Calculated properties

r2SCAN meta-GGA predicts that CoSn2 (I4/mcm) (-2.25% uniaxial strain along [001]) has an atomic volume of 17.8 Å³ per atom. Measurements on unstrained CoSn2 (I4/mcm) find a volume of 18.42 Å³/atom (diffraction).
r2SCAN meta-GGA gives Sr2PbB3P3O15 (C2) (+2% uniaxial strain along [100]) an a of 12.15 Å, a lattice parameter b of 6.837 Å, a c-axis length of 6.832 Å, a theoretical density of 4.374 g/cc, a nearest-neighbor distance averaged over all atoms of 1.617 Å and a shortest B nearest-neighbour distance of 1.432 Å.
DFT (PBEsol) gives LaHg2Cd (Fm-3m, no. 225) (lattice fixed to that of LaHg2Tl) (remark: doubtful) a DOS within ~0.2 eV of EF of 0.414 states/eV per atom and a Fermi-surface average of vF of 8.921 10⁵ m/s.
revPBE0+SOC gives C8O4Se2 (Pca21, no. 29) (lattice fixed to that of C8O4S2) a calculated smallest direct gap of 2.815 eV.
r²SCAN+D4 gives C10H16N2Se2 (P-1) (at 1 GPa) an effective mass of electrons of 2.38 m_e.
DFT (PBEsol) gives Cs2SiCl5Br (I4mm, no. 107) an atomic volume of 29.7 Å³ per atom.
MS1 gives NiZnAs (P4/nmm, no. 129) (remark: doubtful: it includes the strain energy of another functional's geometry) a ΔHf of -0.23 eV per atom.
r2SCAN meta-GGA predicts that LaCuAl4Ge2 (R-3m, no. 166) has a DOS within ~0.2 eV of EF of 0.178 states/eV per atom.
DFT (PBEsol) predicts that NaLaTa2O6 (Fm-3m, no. 225) (remark: without LO-TO splitting) has a highest optical phonon frequency at Γ of 845 cm⁻¹.
DFT-LDA gives K2CdGe (Cmcm) an atomic volume of 30.3 Å³ per atom.
DFT (PBEsol) gives Co3NiGe4 (C2/m, no. 12) a Debye temperature from elastic constants of 452.1 K.
DFT (PBEsol) predicts that W2Ru5Ni (Amm2) has a lowest zone-centre optic mode frequency (negative when imaginary) of 105.0 cm⁻¹.
rMGGAC predicts that InGa2Al3N6 (P3m1, no. 156) has a calculated smallest direct gap of 1.890 eV.
PET-OMAD-S (machine-learned potential) gives Zr3GeO8 (I-42m, no. 121) (-0.8% axial strain in the [001] direction) an atomic volume of 10.8 Å³ per atom. In experiments on unstrained Zr3GeO8 (I-42m), the volume is 10.91 Å³/atom (diffraction).
HSE06 hybrid DFT gives Yb2O2Se (P-3m1) (at 3 GPa) an effective mass of electrons of 0.42 m_e.
DFT-LDA predicts that GeSc2Te4 (R-3m, no. 166) has an atomic volume of 28.5 Å³ per atom.
SevenNet-l3i5 (machine-learned potential) gives BaSrZnP2 (Cmc21) a Hill-averaged shear modulus GH of 19.35 GPa, a polycrystalline Young's modulus (Hill) of 50.76 GPa, a Poisson's ratio from the Hill-averaged bulk and shear moduli of 0.311, a polycrystalline longitudinal elastic wave velocity vl of 4.071 km/s, a transverse sound velocity vt of the polycrystalline aggregate of 2.131 km/s and a Debye temperature from elastic constants of 235.2 K.
DFT (PBEsol) gives Au5Sn (R32) (-3% biaxial strain in the (0001) plane) an atomic volume of 17.4 Å³ per atom. In the lab, unstrained Au5Sn (R32) shows a volume of 17.88 Å³/atom (diffraction).
BEEF-vdW gives Ta2MoOs (Fm-3m, no. 225) (+4.5% equibiaxial strain in (111)) a DOS within ~0.2 eV of EF of 0.250 states/eV per atom, a Fermi-surface average of vF of 4.546 10⁵ m/s, an elastic strain energy of 84.49 meV atom⁻¹ and a mean in-plane normal stress in the tension-positive convention of 17.42 GPa.
GFN1-xTB (tight binding) gives 1T-NbS2 (P-3m1) (-1.2% uniaxial strain along [1-100]) an atomic volume of 15.2 Å³ per atom.
r2SCAN meta-GGA predicts that HgPbSe2 (P-4m2, no. 115) has a ΔHf of -0.31 eV per atom.
r2SCAN meta-GGA gives PtNi2Ga (I-4m2, no. 119) an atomic volume of 12.5 Å³ per atom.
GFN1-xTB (tight binding) predicts that In3PAs2 (I-4m2, no. 119) has a lowest zone-centre optic mode frequency (negative when imaginary) of 24.30 cm⁻¹.
PET-OMat-S (machine-learned potential) predicts that MgPb2 (Pnma, no. 62) has an atomic volume of 28.7 Å³ per atom.
r2SCAN meta-GGA predicts that Cr3Fe3Ga2 (Pmmm, no. 47) (remark: doubtful) has a reflectance at 589 nm of 54.67 %, a refractive index at a wavelength of 589 nm of 3.919, an Im(ñ) at 589 nm of 3.223, a refractive index at a wavelength of 193 nm of 1.480 and an Im(ñ) at 193 nm of 2.055.
v2-sregTM predicts that MnPd4CuGa2 (P4/mmm, no. 123) has a net magnetic moment μ of 0.00 μB per atom.
r2SCAN meta-GGA gives EuCuTeF (P4/nmm, no. 129) an atomic volume of 20.2 Å³ per atom.
r2SCAN meta-GGA gives Pd3Pt2Ni3 (R3m, no. 160) (at 12 GPa) an atomic volume of 13.0 Å³ per atom.
BLYP gives NiCu6Zn (P4/mmm) (remark: doubtful: it includes the strain energy of another functional's geometry) a ΔHf of 0.00 eV per atom.
TASK predicts that a 2D form of Ge2Bi2Se5 has an IP of 5.50 eV.
SCAN predicts that TlSe-type InGaSe2 (I4/mcm) (started as P4/ncc) (remark: doubtful: it includes the strain energy of another functional's geometry) has a relative energy vs. the I4/mcm polymorph of -45.84 meV atom⁻¹.
PET-OMat-S (machine-learned potential) gives Ti3Ta3Si4 (Amm2, no. 38) (remark: without LO-TO splitting) a highest optical phonon frequency at Γ of 468 cm⁻¹.